KBaTaS₄ (P2₁/m, no. 11) / r2SCAN+rVV10 / electron effective mass for density of states calculations 1.6 m_e / electron effective density of states (Nc) at 300 K 5.1e+19 cm⁻³ / splitting between the lowest and second-lowest conduction bands 0.34 eV / effective hole mass 1.5 m_e / valence band DOS mass 3.8 m_e / valence band effective density of states Nv at 300 K 1.9e+20 cm⁻³
HfRu4Al3 (Pmmm) / r²SCAN / average volume per atom 14.2 Å3/atom
BaCeV₂O₈ (P3̄m1, no. 164) / r²SCAN / principal component of the electric field gradient at the barium site -15.8 ×10²¹ V/m² / asymmetry parameter of the electric field gradient at Ba 0.00 / magnitude of CQ(Ba) 89.9 MHz / highest pure quadrupole resonance frequency of barium 45.0 MHz / principal component of the electric field gradient at the cerium site -23.4 ×10²¹ V/m² / asymmetry parameter of the electric field gradient at Ce 0.00
Sc2Cr4Fe3C3 (C2/c) / r²SCAN / Sc 3d orbital occupancy per atom 1.9 / occupied Sc 3d band centre relative to EF -2.51 eV / Cr 3d orbital occupancy per atom 5.1 / occupied Cr 3d band centre relative to EF -2.57 eV / Fe 3d orbital occupancy per atom 6.7 / occupied Fe 3d band centre relative to EF -2.62 eV
GdScGe (I4/mmm, no. 139) / r²SCAN / magnetization M 2.68 μB per atom [measured: net moment 2.37 μB/atom (from the magnetisation at 70 kOe)]
K₄ZnCl₆ (R3̄c, no. 167) / r2SCAN+rVV10 / electron effective mass for density of states calculations 0.52 m_e / electron effective density of states (Nc) at 300 K 9.3e+18 cm⁻³ / splitting between the lowest and second-lowest conduction bands 0.75 eV / effective hole mass 7.4 m_e / valence band DOS mass 12 m_e / valence band effective density of states Nv at 300 K 1e+21 cm⁻³
PtTiS4 (C2/m) / r2SCAN + spin-orbit coupling / r2SCAN gap with SOC 0.48 eV
C₁₈H₁₅Cl₆NO₅ (P1, no. 1) / r2SCAN+rVV10 / N 2p orbital occupancy per atom 3.7 / occupied N 2p band center relative to the valence band maximum -5.58 eV / Cl 3p orbital occupancy per atom 5.0 / occupied Cl 3p band center relative to the valence band maximum -3.71 eV
TaV₂Ge₆ (C222, no. 21) / r²SCAN / intraband plasma frequency 2.82 eV / vF,rms 3.49 ×10⁵ m/s / ρ0 × λ 24.9 ×10⁻¹⁶ Ω m² / lowest plasma frequency ωp 2.66 eV / max. plasma freq. 3.07 eV / ρ0λ along the best axis 23.9 ×10⁻¹⁶ Ω m²
YCo4Sn4Ge2 (I-42m) / r²SCAN / formation energy -0.16 eV/atom
ZnMnO₃ (Pnma, no. 62) / HSE / largest sphere-integrated Mn moment magnitude 2.60 Bohr magnetons
C₆H₄BrNO (P2₁/c, no. 14) / r2SCAN+rVV10 / C–H nearest-neighbor distance 1.08 Å / C–O nearest-neighbor distance 1.21 Å / C–N nearest-neighbor distance 1.31 Å / C–Br nearest-neighbor distance 1.92 Å